Computed values

| compound | symmetry | functional | result | experiment |
|---|---|---|---|---|
| potassium cobalt palladium oxide K2CoPd2O6 | C2/m, #12 | r2SCAN+U shifted to the HSE06 gap | refractive index n for 589 nm light polarised normal to (001) 2.24; refractive index at 589 nm for light polarized along b 2.84; refractive index n_a at 589 nm 2.85 | - |
| strontium aluminum rhodium oxide Sr8AlRh3O16 | I-42m, #121 | r2SCAN meta-GGA | Al 3p PDOS per atom integrated over occupied states 0.6; aluminum 3p band centre (filled states only, Fermi level at zero) -4.46 eV; Rh 4d PDOS per atom integrated over occupied states 6.9; rhodium 4d band centre (filled states only, Fermi level at zero) -3.81 eV; O 2p PDOS per atom integrated over occupied states 5.1; oxygen 2p band centre (filled states only, Fermi level at zero) -2.82 eV | - |
| NbON | P2_1/m, #11 | r2SCAN with spin–orbit coupling | r2SCAN E_g w/ SOC 1.73 eV | NbON (P21/c): optical gap 2.1 eV (at an unstated temperature, on a film) |
| Nb-Pd-Cu compound NbPd4Cu | C2/m, #12 | r2SCAN meta-GGA | Nb 4d projected DOS at the Fermi level (states/eV per Nb atom) 1.09; Pd 4d projected DOS at the Fermi level (states/eV per Pd atom) 0.24; Cu 3d projected DOS at the Fermi level (states/eV per Cu atom) 0.15 | - |